DFT results

PbGeSi3 (Imm2, #44) | WC | calculated band gap E_g 0.00 eV
MgIr2Si2 (Pmmn, #59) | r²SCAN+rVV10+SOC | calculated band gap E_g 0.00 eV
MnRhAsO (Pmmn), spins up-down-up-down | GAM | calculated band gap E_g 0.00 eV
Pt3SeS3Te2 (P3m1, #156), P3m1-ordered, unlike-pair fraction 0% | r²SCAN+D3(BJ) | calculated band gap E_g 0.00 eV
C8H4N2O2 (P2_1/c, #14) | HSE06+D3 | calculated band gap E_g 4.16 eV
dialuminum triselenide (Pna2_1, #33), 1.5 GPa | PBE0 | calculated band gap E_g 2.56 eV; vs measured: Al2Se3 (α) at ambient pressure: band gap = 3.1 eV
ScVIr6 (P4/mmm, #123), +1.5% [100]/[001] shear strain | SCAN+rVV10 | calculated band gap E_g 0.00 eV
CsIBr6 (P-1, #2) | WC | calculated band gap E_g 1.63 eV
TiIrCoCu (Pmmm, #47) | PBEsol+DMFT | calculated band gap E_g 0.00 eV
6H-ZnS (P63mc), +1% biaxial strain in the (10-10) plane | vdW-DF | calculated band gap E_g 1.91 eV; vs measured: unstrained ZnS (6H, P63mc): band gap = 3.84 eV
Ir2Rh4Al3Cd3 (Pmmm, #47), fixed Ir2Rh4Al3Ga3 cell | TASK | calculated band gap E_g 0.00 eV
nickel ditelluride (P6_3/mmc, #194) | vdW-DF3-opt2 | calculated band gap E_g 0.00 eV; vs measured: NiTe2 (P-3m1): band gap = 0 eV (a metal, no gap)
Pd6Cu2B (Fm-3m), +2% biaxial strain in the (001) plane | LDA | calculated band gap E_g 0.00 eV
AgAlSTe (I2_12_12_1, #24) | GGA-PBEsol | calculated band gap E_g 0.95 eV
ordered In0.5Sc0.5N (P-3m1, #164), P-3m1-ordered, unlike-pair fraction 50% | HSE | calculated band gap E_g 2.10 eV
MgMn2SSe2 (Imm2, #44), fixed MgZn2SSe2 cell | PBEsol+DMFT | calculated band gap E_g 2.69 eV
C34H44 (P-1, #2) | LDA | calculated band gap E_g 1.51 eV
Mg4IrPtAl2 (P-6m2, #187), (0001) biaxial strain, ε = -2% | SCAN+rVV10 | calculated band gap E_g 0.00 eV
MnRu (Imma, #74) | optB86b-vdW | calculated band gap E_g 0.00 eV
Pd8Mn (I4/mmm, #139), magnetic moments reversed on every other (101) plane | OFR2 | calculated band gap E_g 0.00 eV
SrBiFeNbO6 (R3, #146), (0001)-plane biaxial strain: -2.25%, cell clamped out of plane | PBE0-1/3 | calculated band gap E_g 3.58 eV
ordered YAs0.5Sb0.5 (P-6m2, #187) | HSE | calculated band gap E_g 0.00 eV
caesium hexafluoroaluminate (I4/mmm, #139) | GW (G₀W₀@HSE06) | calculated band gap E_g 9.58 eV
Sc2Pd2Ge3 (Cmcm, #63), fixed Sc2Ni2Ge3 cell | HSE | calculated band gap E_g 0.00 eV
Pb3SnSe3Te (Amm2, #38) | LDA | calculated band gap E_g 0.00 eV
Ba4Hf3O10 (I4/mmm), -2% uniaxial strain along [001] | GGA-PBEsol | calculated band gap E_g 3.47 eV
La2YBiTe2 (Imm2), +2.4% uniaxial strain along [001] | GGA-PBEsol | calculated band gap E_g 0.00 eV
Sc2In3Ga2N7 (I4mm), at 6 GPa | HSE | calculated band gap E_g 1.10 eV
ilmenite CdSnO3 (R-3) | LDA | calculated band gap E_g 0.95 eV; vs measured: band gap = 3.07 eV (ilmenite)
CdZn3S3Se (P3m1, #156) | HSE06@PBE | calculated band gap E_g 1.72 eV
ZrW3S5Te3 (P3m1, #156) | HSE06+D3(BJ) | calculated band gap E_g 0.00 eV
Pt6AgAu (P4/mmm, #123), (001) biaxial strain, ε = +1.5% | r²SCAN-L | calculated band gap E_g 0.00 eV